Calculated properties

DFT-PBEsol predicts that YNiP in P6<sub>3</sub>/mmc has a density of electronic states g(E) within roughly 0.4 eV on either side of the Fermi level of 0.473 states/eV per atom. DFT-PBEsol gives angelellite (Fe<sub>4</sub>As<sub>2</sub>O<sub>11</sub>) (remark: not the ground state) a density of electronic states g(E) within roughly 0.4 eV on either side of the Fermi level of 0.504 states/eV per atom, a spin polarization ratio near the Fermi energy of -46.16 % and a largest local spin magnetic moment μ<sub>spin</sub> of 3.910 μ_B. Experimentally, it has an ordered moment of 3.34 μB (for Fe, neutron powder diffraction). hybrid DFT (HSE06) gives Y<sub>2</sub>AgNi<sub>3</sub>Ge<sub>4</sub> in C222 a density of electronic states g(E) within roughly 0.4 eV on either side of the Fermi level of 0.329 states/eV per atom. DFT-PBEsol gives EuNiGe<sub>3</sub> in I4mm a density of electronic states g(E) within roughly 0.4 eV on either side of the Fermi level of 1.119 states/eV per atom, a spin polarization ratio near the Fermi energy of 72.48 % and a largest local spin magnetic moment μ<sub>spin</sub> of 6.705 μ_B. r²SCAN+rVV10 predicts that Rh<sub>2</sub>NiAl<sub>3</sub> in P4/mmm has a density of electronic states g(E) within roughly 0.4 eV on either side of the Fermi level of 0.368 states/eV per atom. r²SCAN+D3(BJ)-ATM predicts that the Te<sub>S</sub> (q = 0) defect (site 1 of 5) in Hf<sub>3</sub>ZrS<sub>5</sub>Te<sub>3</sub> in P3m1 (48-atom cell) has a density of electronic states g(E) within roughly 0.4 eV on either side of the Fermi level of 0.199 states/eV per atom. SCAN+rVV10 predicts that anti-CdI2-type Ti2O in P-3m1 has a density of electronic states g(E) within roughly 0.4 eV on either side of the Fermi level of 0.361 states/eV per atom. hybrid DFT (HSE06) predicts that Ta<sub>2</sub>Nb<sub>3</sub>Au in Cmmm has a density of electronic states g(E) within roughly 0.4 eV on either side of the Fermi level of 0.779 states/eV per atom and a mixing energy relative to Nb<sub>5</sub>Au and Ta<sub>5</sub>Au in the Cmmm structure of 17.89 meV per atom. DFT-PBEsol predicts that Zr substituting for Hf in HfTa5N6 in P-3m1 (1 in 4) has a density of electronic states g(E) within roughly 0.4 eV on either side of the Fermi level of 0.302 states/eV per atom. TM predicts that a freestanding sheet of Nb<sub>3</sub>WSe<sub>8</sub> has a density of electronic states g(E) within roughly 0.4 eV on either side of the Fermi level of 0.533 states/eV per atom. DFT-PBEsol predicts that the Sb<sub>Bi</sub> defect in PtBi<sub>2</sub> in P-3m1 (5.56% Sb) has a density of electronic states g(E) within roughly 0.4 eV on either side of the Fermi level of 0.559 states/eV per atom. DFT (r2SCAN) gives Ti<sub>6</sub>AuGa<sub>5</sub> in Immm a density of electronic states g(E) within roughly 0.4 eV on either side of the Fermi level of 0.784 states/eV per atom.